Simulation summary

We ran DFT (r2SCAN) on LiCa3O [Pm-3m, No. 221] and found that its magnetic moment is 0.0 μ_B/atom.
When Ca2V2O7 [Pnma] is calculated with r²SCAN+U, the magnetic moment is 0.0 μ_B/atom.
We ran r²SCAN+rVV10 on Si2(CN2)N2 [P21, No. 4] and found that its magnetic moment is 0.0 μ_B/atom.
When ThVN3 [R3c, No. 161] is calculated with DFT (r2SCAN), the magnetic moment is 0.0 μ_B/atom.
We ran r²SCAN+rVV10 on Os4Te3Se5 [R3, No. 146] and found that its magnetic moment is 0.0 μ_B/atom.
We ran DFT (r2SCAN) on LiTaFe2Si2 [P-3m1] and found that its magnetic moment is 0.0 μ_B/atom.
We ran DFT (r2SCAN) on Ti3W2ReSi12 [P6422] and found that its magnetic moment is 0.0 μ_B/atom.
We ran DFT (r2SCAN) on magnesium silicon arsenide [C222, No. 21] and found that its magnetic moment is 0.0 μ_B/atom.
We ran DFT (r2SCAN) on NiCuAl3 [P-3m1, No. 164] and found that its magnetic moment is 0.0 μ_B/atom.
When ditantalum boride [I4/m, No. 87] is calculated with DFT (r2SCAN), the magnetic moment is 0.0 μ_B/atom.
When ZnGa2 [P-3m1, No. 164] is calculated with r²SCAN+rVV10, the magnetic moment is 0.0 μ_B/atom.
When Na2TlBi3 [P-3m1, No. 164] is calculated with r²SCAN+rVV10, the magnetic moment is 0.0 μ_B/atom.
We ran r²SCAN+U on Li2VO3 [C2/m, No. 12] and found that its magnetic moment is 0.0 μ_B/atom.
We ran DFT (r2SCAN) on TiNbMn2Co4 [P4/mmm, No. 123] and found that its magnetic moment is 1.4 μ_B/atom.
We ran DFT (r2SCAN) on Zn4BeO5 [Imm2, No. 44] and found that its magnetic moment is 0.0 μ_B/atom.
When gallium(III) selenide [Cmc21, No. 36] is calculated with vdW-DF-cx, the magnetic moment is 0.0 μ_B/atom.
We ran DFT (r2SCAN) on V2BeC2 [P63/mmc, No. 194] and found that its magnetic moment is 0.0 μ_B/atom.
When SmIn2Ga3O9 [P63cm] is calculated with DFT (r2SCAN) (remark: 4f moments left out), the magnetic moment is 0.0 μ_B/atom.
When Zr2H3S2 [R-3m, No. 166] is calculated with DFT (r2SCAN), the magnetic moment is 0.0 μ_B/atom.
When zinc-blende cadmium selenide [F-43m, No. 216] is calculated with DFT (r2SCAN), the magnetic moment is 0.0 μ_B/atom.
When NaCoPtO4 [Pmmn, No. 59] is calculated with DFT (r2SCAN), the magnetic moment is 0.0 μ_B/atom.
When SiS2 [Pna21] is calculated with hybrid DFT (HSE06), the magnetic moment is 0.0 μ_B/atom.
We ran r²SCAN+U on GdNiO2 [C2/m, No. 12] and found that its magnetic moment is 0.0 μ_B/atom.
We ran r²SCAN+rVV10 on Lu2ZnS4 [P-3m1] and found that its magnetic moment is 0.0 μ_B/atom.
We ran r²SCAN+D4 on L-antimony(III) oxyfluoride [Pnma, No. 62] and found that its magnetic moment is 0.0 μ_B/atom.
When NaCl-type chromium monotelluride is calculated with DFT (r2SCAN), the magnetic moment is 2.0 μ_B/atom. Measurements on CrTe (P63/mmc) find a saturation moment per atom of 1.065 μB (10 K, magnetisation against field).
When NaAgIn2S4 [Imma, No. 74] is calculated with DFT (r2SCAN), the magnetic moment is 0.0 μ_B/atom.
We ran DFT (r2SCAN) on Ti3MoC4 [Pm-3m, No. 221] and found that its magnetic moment is 0.0 μ_B/atom.
We ran r²SCAN+rVV10 on Pd6TeO8 [Fm-3m, No. 225] and found that its magnetic moment is 0.0 μ_B/atom.
When MgZn4Te5 [I-4, No. 82] is calculated with HSEsol, the magnetic moment is 0.0 μ_B/atom.
When Sc2BiTe [P-6m2, No. 187] is calculated with r²SCAN+rVV10, the magnetic moment is 0.0 μ_B/atom.
We ran r²SCAN+rVV10 on Ti4SnTe [I4mm, No. 107] (remark: the magnetic order is undecided) and found that its magnetic moment is 0.3 μ_B/atom.